Calculated properties

CaCu2O3 (#65) by r²SCAN+U+rVV10 → largest atom-resolved magnetic moment 0.59 μ_B, saturation magnetisation μ_0M_s 0.00 T, ferromagnetic stabilization energy relative to the lowest competing magnetic order -168 meV per magnetic atom; vs lab value: CaCu2O3 (orthorhombic pseudo-ladder, Pmmn): ordered moment = 0.2 μB (single crystal, for Cu, neutron diffraction)
Cr2SnGe (#26) by DFT-r2SCAN → largest atom-resolved magnetic moment 3.36 μ_B, saturation magnetisation μ_0M_s 0.00 T, Fermi-level spin polarization magnitude 0.00 %, ferromagnetic stabilization energy relative to the lowest competing magnetic order -138 meV per magnetic atom
TlOsO4 (#141) by DFT-r2SCAN → largest atom-resolved magnetic moment 0.29 μ_B, saturation magnetisation μ_0M_s 0.00 T, ferromagnetic stabilization energy relative to the lowest competing magnetic order -3.2 meV per magnetic atom
ScFe2Si2 (#139) by DFT-r2SCAN → largest atom-resolved magnetic moment 2.50 μ_B, saturation magnetisation μ_0M_s 0.79 T, Fermi-level spin polarization magnitude 7 %, ferromagnetic stabilization energy relative to the lowest competing magnetic order 22.7 meV per magnetic atom
HoTi2Al (#139) by DFT-r2SCAN (remark: 4f moments left out; the magnetic order is undecided) → largest atom-resolved magnetic moment 0.49 μ_B, saturation magnetisation μ_0M_s 0.07 T, Fermi-level spin polarization magnitude 8 %
Sc2CrMoN5 (#12) by DFT-r2SCAN → largest atom-resolved magnetic moment 2.30 μ_B, saturation magnetisation μ_0M_s 0.00 T, Fermi-level spin polarization magnitude 0.00 %, ferromagnetic stabilization energy relative to the lowest competing magnetic order -107 meV per magnetic atom
LiNbFe2P2 (Pmma) by DFT-r2SCAN → largest atom-resolved magnetic moment 2.34 μ_B, saturation magnetisation μ_0M_s 0.00 T, Fermi-level spin polarization magnitude 0.00 %, ferromagnetic stabilization energy relative to the lowest competing magnetic order -18.2 meV per magnetic atom
TaVGe2 (#146) by DFT-r2SCAN → largest atom-resolved magnetic moment 1.00 μ_B, saturation magnetisation μ_0M_s 0.00 T, Fermi-level spin polarization magnitude 0.00 %
Na9Tl3NiCo7W6O32 (Cm) by r²SCAN+U → largest atom-resolved magnetic moment 2.44 μ_B, saturation magnetisation μ_0M_s 0.00 T, ferromagnetic stabilization energy relative to the lowest competing magnetic order -69 meV per magnetic atom
Sc2NiGa (Fm-3m) by DFT-r2SCAN → largest atom-resolved magnetic moment 0.52 μ_B, saturation magnetisation μ_0M_s 0.00 T, Fermi-level spin polarization magnitude 0.00 %, ferromagnetic stabilization energy relative to the lowest competing magnetic order -11 meV per magnetic atom
iron oxyfluoride (#194) by r²SCAN+U → largest atom-resolved magnetic moment 3.84 μ_B, saturation magnetisation μ_0M_s 0.00 T, ferromagnetic stabilization energy relative to the lowest competing magnetic order -267 meV per magnetic atom; vs lab value: FeOF (tetragonal, P42/mnm): ordered moment = 4.8 μB (for Fe, neutron diffraction)
ZrVTe4 (#62) by r²SCAN+rVV10 → largest atom-resolved magnetic moment 2.18 μ_B, saturation magnetisation μ_0M_s 0.15 T, Fermi-level spin polarization magnitude 15 %, ferromagnetic stabilization energy relative to the lowest competing magnetic order 8 meV per magnetic atom
Co3Ge (#221) by DFT-r2SCAN → largest atom-resolved magnetic moment 1.64 μ_B, saturation magnetisation μ_0M_s 0.00 T, Fermi-level spin polarization magnitude 0.00 %
BiNi2AlO6 (#74) by r²SCAN+U+rVV10 → largest atom-resolved magnetic moment 1.69 μ_B, saturation magnetisation μ_0M_s 0.20 T, ferromagnetic stabilization energy relative to the lowest competing magnetic order -3 meV per magnetic atom
Zn2Fe7O12 (Cm) by r²SCAN+U → largest atom-resolved magnetic moment 3.99 μ_B, saturation magnetisation μ_0M_s 0.00 T, ferromagnetic stabilization energy relative to the lowest competing magnetic order -95 meV per magnetic atom
IrV2O7 (#52) by r²SCAN+rVV10 → largest atom-resolved magnetic moment 0.27 μ_B, saturation magnetisation μ_0M_s 0.00 T, ferromagnetic stabilization energy relative to the lowest competing magnetic order -14 meV per magnetic atom
Ca3Co3Fe2O12 (#142) by r²SCAN+U → largest atom-resolved magnetic moment 3.67 μ_B, saturation magnetisation μ_0M_s 0.15 T, ferromagnetic stabilization energy relative to the lowest competing magnetic order -28 meV per magnetic atom
CuBeO2 (Pna21) by r²SCAN+U → largest atom-resolved magnetic moment 0.69 μ_B, saturation magnetisation μ_0M_s 0.33 T, ferromagnetic stabilization energy relative to the lowest competing magnetic order 5 meV per magnetic atom
Hf3VRu8Ge4 (#221) by DFT-PBEsol → largest atom-resolved magnetic moment 0.93 μ_B, saturation magnetisation μ_0M_s 0.05 T, Fermi-level spin polarization magnitude 78 %, ferromagnetic stabilization energy relative to the lowest competing magnetic order 15 meV per magnetic atom
CoIn2 (#70) by DFT-r2SCAN (remark: the magnetic order is undecided) → largest atom-resolved magnetic moment 1.52 μ_B, saturation magnetisation μ_0M_s 0.00 T, Fermi-level spin polarization magnitude 0.00 %, ferromagnetic stabilization energy relative to the lowest competing magnetic order -9 meV per magnetic atom
TaMnFe2OsGe (#36) by r²SCAN+rVV10 → largest atom-resolved magnetic moment 3.75 μ_B, saturation magnetisation μ_0M_s 1.16 T, Fermi-level spin polarization magnitude 13 %, ferromagnetic stabilization energy relative to the lowest competing magnetic order 57 meV per magnetic atom
ScMo2N3 (#194) by DFT-r2SCAN → largest atom-resolved magnetic moment 0.33 μ_B, saturation magnetisation μ_0M_s 0.00 T, Fermi-level spin polarization magnitude 0.00 %, ferromagnetic stabilization energy relative to the lowest competing magnetic order -6 meV per magnetic atom
TiNb3Te2Se4 (C2221) by DFT-r2SCAN (remark: the magnetic order is undecided) → largest atom-resolved magnetic moment 0.88 μ_B, saturation magnetisation μ_0M_s 0.00 T, Fermi-level spin polarization magnitude 0.00 %, ferromagnetic stabilization energy relative to the lowest competing magnetic order -1 meV per magnetic atom
NiAl3O6 (#146) by r²SCAN+U (remark: the magnetic order is undecided) → largest atom-resolved magnetic moment 1.68 μ_B, saturation magnetisation μ_0M_s 0.00 T, ferromagnetic stabilization energy relative to the lowest competing magnetic order -1 meV per magnetic atom
Ag2SiO5 (P1) by DFT-r2SCAN (remark: the magnetic order is undecided) → largest atom-resolved magnetic moment 0.57 μ_B, saturation magnetisation μ_0M_s 0.02 T, Fermi-level spin polarization magnitude 0.00 %, ferromagnetic stabilization energy relative to the lowest competing magnetic order -4 meV per magnetic atom
TaCoSi2 (Pnnm) by DFT-r2SCAN (remark: the magnetic order is undecided) → largest atom-resolved magnetic moment 0.50 μ_B, saturation magnetisation μ_0M_s 0.08 T, Fermi-level spin polarization magnitude 15 %, ferromagnetic stabilization energy relative to the lowest competing magnetic order 2 meV per magnetic atom
IrV2O5 (#31) by r²SCAN+U (remark: the magnetic order is undecided) → largest atom-resolved magnetic moment 0.90 μ_B, saturation magnetisation μ_0M_s 0.29 T, Fermi-level spin polarization magnitude 5 %, ferromagnetic stabilization energy relative to the lowest competing magnetic order 0.0 meV per magnetic atom
Mn5AgGe4 (Pmm2) by DFT-r2SCAN (remark: the magnetic order is undecided) → largest atom-resolved magnetic moment 3.86 μ_B, saturation magnetisation μ_0M_s 0.01 T, Fermi-level spin polarization magnitude 2 %, ferromagnetic stabilization energy relative to the lowest competing magnetic order -32 meV per magnetic atom
CoZnB (C2/m) by DFT-r2SCAN → largest atom-resolved magnetic moment 0.96 μ_B, saturation magnetisation μ_0M_s 0.00 T, Fermi-level spin polarization magnitude 0.00 %, ferromagnetic stabilization energy relative to the lowest competing magnetic order -11 meV per magnetic atom
MnAlZrO5 (P21/c) by r²SCAN+U → largest atom-resolved magnetic moment 3.40 μ_B, ferromagnetic stabilization energy relative to the lowest competing magnetic order -8 meV per magnetic atom
NiTiMoO6 (#60) by r²SCAN+U → largest atom-resolved magnetic moment 1.69 μ_B, saturation magnetisation μ_0M_s 0.00 T, ferromagnetic stabilization energy relative to the lowest competing magnetic order -5 meV per magnetic atom
dicalcium ferrite (#164) by r²SCAN+U → largest atom-resolved magnetic moment 3.70 μ_B, saturation magnetisation μ_0M_s 0.00 T, ferromagnetic stabilization energy relative to the lowest competing magnetic order -118.1 meV per magnetic atom; vs lab value: Ca2Fe2O5 (Pnma): ordered moment = 4.5 μB (for Fe, 4.2 K)